{"compound": "H2Mn2O3", "space_group": "P-3m1", "method": "MS-B86bl", "remark": "not the ground state", "max. atomic spin moment ms [μ_B]": 4.553}
{"compound": "Ag3VF7", "space_group": "Cm", "system": "on the lattice of Ag3MnF7", "method": "HSE", "max. atomic spin moment ms [μ_B]": 0.968}
{"compound": "TiInF6", "space_group": "R-3m", "method": "HSE", "max. atomic spin moment ms [μ_B]": 0.503}
{"compound": "SbNiCl6", "space_group": "R-3", "system": "at 3 GPa", "method": "HSE", "max. atomic spin moment ms [μ_B]": 1.583}
{"compound": "EuFCl", "space_group": "P4/nmm", "system": "-1% uniaxial strain along [001]", "method": "r2SCANh", "max. atomic spin moment ms [μ_B]": 6.624}
{"compound": "Ba4ZrTaRu2O12", "space_group": "R-3m", "system": "-1% biaxial strain in the (0001) plane", "method": "GGA-PBEsol", "max. atomic spin moment ms [μ_B]": 0.868, "strain energy [meV per atom]": 1.969, "mean in-plane normal stress in the tension-positive convention [GPa]": -2.268}
{"compound": "CrMnO2F2", "space_group": "Cmmm", "method": "HSE", "max. atomic spin moment ms [μ_B]": 3.496}
{"compound": "VGaF3", "space_group": "Pm-3m", "system": "+2% biaxial strain in the (001) plane, other dimensions held", "method": "GGA-PBEsol", "max. atomic spin moment ms [μ_B]": 2.256, "strain energy [meV per atom]": 6.648, "mean in-plane normal stress in the tension-positive convention [GPa]": 3.743}
{"compound": "UGa", "space_group": "P-6m2", "method": "HSE", "remark": "doubtful", "max. atomic spin moment ms [μ_B]": 1.809, "energy difference ΔE with respect to the Cmmm phase [meV per atom]": -116.4}
{"compound": "wolframite-type nickel molybdate", "system": "at 10 GPa", "measured": "NiMoO4 (C2/m) at ambient pressure: ordered moment 1.45 μB (for Ni, 1.5 K, neutron powder diffraction)", "method": "HSE", "max. atomic spin moment ms [μ_B]": 1.705}
{"compound": "BaMnOsO6", "space_group": "P312", "system": "spins parallel", "method": "TM", "max. atomic spin moment ms [μ_B]": 2.508}
{"compound": "Ta2VO6", "space_group": "P42/mnm", "system": "+2% biaxial strain in the (001) plane", "method": "DFT-LDA", "remark": "not the ground state", "max. atomic spin moment ms [μ_B]": 2.341}
{"compound": "gadolinium niobate", "space_group": "C2/c", "method": "MS-B86bl", "max. atomic spin moment ms [μ_B]": 6.813}
{"compound": "MgVO3", "space_group": "Cmcm", "system": "+2.4% biaxial strain in the (100) plane, other dimensions held", "method": "vdW-DF2", "max. atomic spin moment ms [μ_B]": 0.976}
{"compound": "Pt2Re2Se5Te3", "space_group": "P3m1", "method": "rev-vdW-DF2", "remark": "doubtful", "max. atomic spin moment ms [μ_B]": 0.403}
{"compound": "GdAgO2", "space_group": "P63/mmc", "method": "HSE", "max. atomic spin moment ms [μ_B]": 6.837}
{"compound": "Co2Pt", "space_group": "Cmcm", "system": "spins 90° spiral", "method": "WC", "max. atomic spin moment ms [μ_B]": 1.580, "energy relative to the state initialized with parallel spins [meV per Co atom]": 172.1}
{"compound": "C6H18Cr2N12", "space_group": "R-3", "system": "at 2 GPa", "method": "r2SCAN+rVV10", "max. atomic spin moment ms [μ_B]": 2.681}
{"compound": "RhSeSO8", "space_group": "Cm", "system": "at 8 GPa", "method": "rev-vdW-DF2", "max. atomic spin moment ms [μ_B]": 0.524}
{"compound": "Co2Pt2NiAl5", "space_group": "Amm2", "system": "+2.4% uniaxial strain along [010]", "method": "GGA-PBEsol", "remark": "doubtful", "max. atomic spin moment ms [μ_B]": 0.189}
{"compound": "bismuth ferrite", "space_group": "R-3c", "measured": "BiFeO3 (rhombohedrally distorted perovskite, R3c): ordered moment 4.11 μB (single crystal, for Fe)", "method": "rSCAN", "max. atomic spin moment ms [μ_B]": 4.146}
{"compound": "Nd2CN2O2", "space_group": "P-3m1", "method": "HSE", "max. atomic spin moment ms [μ_B]": 2.823}
{"compound": "SrCrO2", "space_group": "P4/mmm", "method": "r²SCAN", "max. atomic spin moment ms [μ_B]": 3.365}
{"compound": "orthorhombic neodymium gallate", "system": "+2% biaxial strain in the (001) plane", "measured": "unstrained NdGaO3 (Pnma): ordered moment 1.1 μB (for Nd, powder neutron diffraction)", "method": "GGA-PBEsol", "max. atomic spin moment ms [μ_B]": 2.831, "strain energy [meV per atom]": 6.672, "mean in-plane normal stress in the tension-positive convention [GPa]": 4.822}